Computed values

When WO3 (P21/c) is measured, the formation enthalpy is -201.45 kcal/mol, or -2.1839 eV/atom (298 K, yellow form).
Task: estimate the PBE result for tetragonal tungstia in P4/ncc (remark: doubtful: it includes the strain energy of another functional's geometry).
Answer: formation energy from the elements -2.25 eV/atom

Q: What does PBEsol give for perovskite sodium metaantimonate (remark: doubtful; without LO-TO splitting)?
A: The maximum zone-center phonon frequency (no LO-TO splitting) is 787 cm^-1.

Task: estimate the PBEsol result for TaMo3 in Immm.
Answer: volume per atom 15.8 A^3/atom

When LaCuO2 (R-3m) is measured, the volume is 18.10 Å³/atom (diffraction).
Task: estimate the PBE result for LaCuO2 in P3m1.
Answer: volume per atom 17.0 A^3/atom

Task: estimate the PBEsol result for Li3SbTe3S in R3m.
Answer: calculated Eg 0.29 eV

In experiments on NiB (Cmcm), a = 2.925, b = 7.396, c = 2.966 Å (diffraction, on the paper's own axes) and the density is 7.195 g/cm³ (X-ray).
Task: estimate the PBEsol result for CrB-type nickel monoboride.
Answer: unit cell dimension a 2.891 Å, lattice constant b 7.305 Å, unit-cell edge length c 2.970 Å, mass per unit volume 7.361 g/cm³, average nearest-neighbor distance 1.935 Å and minimum first-shell distance around B 1.788 Å

Task: estimate the PBE result for ordered Mg0.5Zn0.5Te in R3m.
Answer: calculated Eg 1.25 eV

Task: estimate the SevenNet-0 (machine-learned potential) result for GeSc2Te4 in Cmme.
Answer: incompressibility 40 GPa

Measurements on EuPdIn (Pnma) find a volume of 23.71 Å³/atom (diffraction).
Q: What does PBE+U give for EuPdIn in Pnma?
A: The volume per atom is 24.9 A^3/atom.

When unstrained La2Si2O7 (phase not stated) is measured, the refractive index is 1.752 (at 589 nm, least principal value).
Q: What does PBEsol give for La2Si2O7 in P21/m (+1% biaxial strain in the (001) plane)?
A: The lowest q = 0 optical phonon frequency ν_opt (minus sign if imaginary) is 59.15 cm^-1, the relative permittivity εr (electronic contribution, averaged over directions) is 3.375 and the static refractive index n(0) averaged over directions is 1.837.

Q: What does PBEsol give for ordered InGa0.5Al0.5S3 in R3 (R3 ordering, 75% unlike pairs)?
A: The volume per atom is 19.7 A^3/atom.

Q: What does PBEsol give for PbSn2Se3 in P-3m1 (-4.5% [0001] uniaxial strain) (remark: without LO-TO splitting)?
A: The maximum zone-center phonon frequency (no LO-TO splitting) is 157 cm^-1.

Task: estimate the r2SCAN result for hafnium germanate in P-421m.
Answer: Debye characteristic temperature from elastic data 585.9 K

Task: estimate the PET-OMAD-S (machine-learned potential) result for Zn3SeTe2 in P-3m1.
Answer: Voigt–Reuss–Hill shear modulus 27.50 GPa, E_VRH 72.32 GPa, elastic stiffness constant C11 96.53 GPa, elastic stiffness constant C12 46.53 GPa, elastic stiffness constant C13 50.15 GPa and elastic stiffness constant C33 98.78 GPa

Task: estimate the SevenNet-l3i5 (machine-learned potential) result for TiHfO4 in Cmmm (-0.8% biaxial strain in the (001) plane).
Answer: strain energy per atom 1.595 meV atom⁻¹ and mean biaxial stress (tension positive) -2.758 GPa

Task: estimate the LDA result for a 2D sheet of thallium thiogallate.
Answer: calculated direct band gap 1.219 eV

Task: estimate the PBEsol result for ordered Ge0.5Si0.5O2 in P21 (biaxially strained by +1.6% in the (001) plane).
Answer: volume per atom 15.2 A^3/atom

Task: estimate the PBEsol result for ordered InP0.5Sb0.5 in R3m.
Answer: near-Fermi-level density of states (DOS, window half-width ≈ 0.2 eV) 0.047 states/eV per atom

Experimentally, NiMn (P4/mmm) has a volume of 11.89 Å³/atom (diffraction).
Task: estimate the PBEsol result for NiMn in P-6m2 (remark: not the ground state; doubtful).
Answer: volume per atom 10.3 A^3/atom

Q: What does PBEsol give for ordered In0.5Ga0.5Sb in P3m1 (biaxially strained by +2% in the (0001) plane) (remark: without LO-TO splitting)?
A: The maximum zone-center phonon frequency (no LO-TO splitting) is 200 cm^-1.

Task: estimate the GW (G0W0@PBE) result for ordered InP0.5As0.5 in P-4m2.
Answer: calculated Eg 0.60 eV

Task: estimate the PET-OMat-S (machine-learned potential) result for ordered Sn0.5Si0.5O2 in P21/c.
Answer: volume per atom 9.4 A^3/atom

Task: estimate the HSE06@PBE result for Ga2S2Te in I41md (at a pressure of 2 GPa).
Answer: calculated direct band gap 2.899 eV

Task: estimate the PBE result for ordered Ga0.5Al0.5N in P3m1 (P3m1 ordering, 33% unlike pairs) (remark: doubtful: it includes the strain energy of another functional's geometry).
Answer: formation energy from the elements -1.06 eV/atom